Computed values

PET-OMat-S (machine-learned potential) predicts that Ge5Si3 in Cm has a formation energy of 0.02 eV per atom.

HISS predicts that LaY5Mo2O12 in P1 has an atomic volume of 14.4 Å³ per atom.

r2SCAN+SOC predicts that Ti2Ga in Cmcm has an atomic volume of 16.1 Å³ per atom. Experimentally, Ti2Ga (P63/mmc) has a volume of 16.15 Å³/atom (diffraction).

PET-MAD-S 1.6 (machine-learned potential) predicts that lanthanum fluoroselenide in Cmcm has an atomic volume of 26.8 Å³ per atom.

rev-vdW-DF2 gives MgZn2F6 in P-31m an atomic volume of 11.6 Å³ per atom.

HISS predicts that AgAl3 in C2/c (cell parameters taken from CuAl3) has a DOS within ~0.2 eV of E_F of 0.262 states/eV per atom.

PBEsol predicts that Sc2InGaN4 in Cmmm (+3.6% isotropic strain within the (100) plane) has an atomic volume of 11.8 Å³ per atom.

MS1 predicts that RhMg in R-3m has an atomic volume of 14.8 Å³ per atom. In the lab, RhMg (Pm-3m) shows a volume of 14.88 Å³/atom (diffraction).